First-principles data

rhombohedral Nb$_{2}$Ta$_{5}$C$_{7}$ (space group #166), vanadium dopant on a tantalum site (site 2 of 3), 20% V by LDA => density of states within about 0.4 eV of the Fermi level 0.369 states/eV per atom
monoclinic GaCuPt$_{4}$ (space group #12), (100) surface, 16.5 Å film by r2SCAN+SOC => work function 5.56 eV
trigonal Mo$_{2}$Se$_{3}$Te (space group #156) by HSEsol => calculated widest gap near the Fermi level 1.063 eV, calculated gap between filled and empty levels 1.063 eV [expt.: Mo2Se3Te (alloy, P63/mmc): optical gap = 1.42 eV (1 layer, photoluminescence peak)]
Bi2O2S (space group Pnnm), (100) surface, 3.8 Å film by PBEsol => electron affinity 3.37 eV
IrMoTaTi, slab model of the (110) surface, about 9 Å thick, with Rh for the outermost Ir by r2SCAN => calculated band gap 0.00 eV
Ni$_{2}$SiO$_{4}$ spinel, Sc$_{Ni}$ defect, 1 in 16 by r2SCAN => lattice constant a 8.074 Å, mean distance from the doped site to its 6 nearest neighbours 2.093 Å, change in volume per atom 1.208 %
tetragonal Fe$_{2}$CeP$_{2}$ (space group #139) by r2SCAN => volume 14.7 Å³/atom
tetragonal ZnPt$_{2}$Fe (space group #123), (110) surface, 5.9 Å film by PBEsol => magnetic moment 0.91 μB/atom
hexagonal ZrSeTe (space group #186), 2D sheet, 3 layers by optB86b-vdW => density of states within about 0.2 eV of the Fermi level 0.242 states/eV per atom
rhombohedral Al$_{3}$CrZn$_{2}$O$_{8}$ (space group #166), neutral Al$_{Zn}$ defect, 28-atom cell, from the pure elements by HSE06 (remark: doubtful: it includes the strain energy of another functional's geometry) => formation energy -0.54 eV
trigonal PtSn$_{3}$S$_{3}$Se$_{5}$ (space group #156), Bi$_{Sn}$ defect (site 2 of 3), 1 in 9 by r2SCAN+rVV10 => substitution energy 1.09 eV
rhombohedral Y$_{4}$La (space group #166), neutral V$_{La}$ defect, 35-atom cell, Y-rich by r2SCAN => formation energy 1.91 eV